{"formula": "CaPd4Sn2", "sg": "I4/mcm", "xc": "GGA-PBEsol", "volume [Å^3/atom]": 19.2}
{"formula": "Mg2Hg2ZnCd3S8", "sg": "Pm, No. 6", "xc": "HSE", "volume [Å^3/atom]": 24.2}
{"formula": "Rb2LaOsO6", "sg": "Fm-3m, No. 225", "xc": "GGA-PBEsol", "volume [Å^3/atom]": 15.5}
{"formula": "Mg3Au2Ag2", "sg": "R-3m", "xc": "GGA-PBEsol", "volume [Å^3/atom]": 17.4}
{"formula": "Au3In3Sn2", "sg": "Pmm2, No. 25", "xc": "PET-MAD-S 1.6 (machine-learned potential)", "volume [Å^3/atom]": 22.9}
{"formula": "Co2PtNi6", "sg": "C2/m", "xc": "r²SCAN", "volume [Å^3/atom]": 11.2}
{"formula": "Au2Cu13", "sg": "P-1, No. 2", "xc": "PET-OMAD-S (machine-learned potential)", "volume [Å^3/atom]": 12.2}
{"formula": "In2AlGa5P6Sb2", "sg": "Cm, No. 8", "xc": "r²SCAN", "volume [Å^3/atom]": 23.7}
{"formula": "ScNbN2", "sg": "P63/mmc, No. 194", "xc": "r²SCAN", "volume [Å^3/atom]": 10.8}
{"formula": "Ru2Ni3AlSi4", "sg": "Cmmm, No. 65", "xc": "GGA-PBEsol", "volume [Å^3/atom]": 11.7}
{"formula": "Ti3Ru3Ir2PtSn3", "sg": "Imm2, No. 44", "xc": "HSE", "volume [Å^3/atom]": 15.5}
{"formula": "CuCdBi", "sg": "F-43m, No. 216", "xc": "MACE-MPA-0 (machine-learned potential)", "volume [Å^3/atom]": 23.4}
{"formula": "ZrNbMo2Cr4C4", "sg": "I4mm", "xc": "HISS", "volume [Å^3/atom]": 11.2}
{"formula": "TaTi5In2", "sg": "I4/mmm, No. 139", "xc": "SG4", "volume [Å^3/atom]": 17.8}
{"formula": "BaMgAgAl", "sg": "R3m, No. 160", "xc": "PET-OMAD-S (machine-learned potential)", "volume [Å^3/atom]": 28.6}
{"formula": "Pb4SO7", "sg": "R3, No. 146", "xc": "SevenNet-0 (machine-learned potential)", "volume [Å^3/atom]": 15.5}
{"formula": "ordered Hf2.5Ti1.5Mo3", "sg": "Pm, No. 6", "xc": "PET-MAD-S 1.6 (machine-learned potential)", "volume [Å^3/atom]": 17.5}
{"formula": "Mn5Co6Ge", "sg": "Immm, No. 71", "xc": "GGA-PBEsol", "volume [Å^3/atom]": 11.2}
{"formula": "In2AlAs3", "sg": "P63mc, No. 186", "xc": "HSE", "volume [Å^3/atom]": 26.5}
{"formula": "CaCuIn", "sg": "P-62m, No. 189", "xc": "r²SCAN", "volume [Å^3/atom]": 22.0}
{"formula": "CuAgIrBr6", "sg": "R3, No. 146", "xc": "rVV10", "volume [Å^3/atom]": 25.6}
{"formula": "Al4In2N5As", "sg": "P1, No. 1", "xc": "GGA-PBEsol", "volume [Å^3/atom]": 13.5}
{"formula": "ZrMoN2", "sg": "P31m, No. 157", "xc": "GGA-PBEsol", "volume [Å^3/atom]": 11.5}
{"formula": "Rb2AgVSe4", "sg": "Fddd, No. 70", "xc": "GGA-PBEsol", "volume [Å^3/atom]": 29.8, "experimental value": "volume = 30.71 Å³/atom (diffraction)"}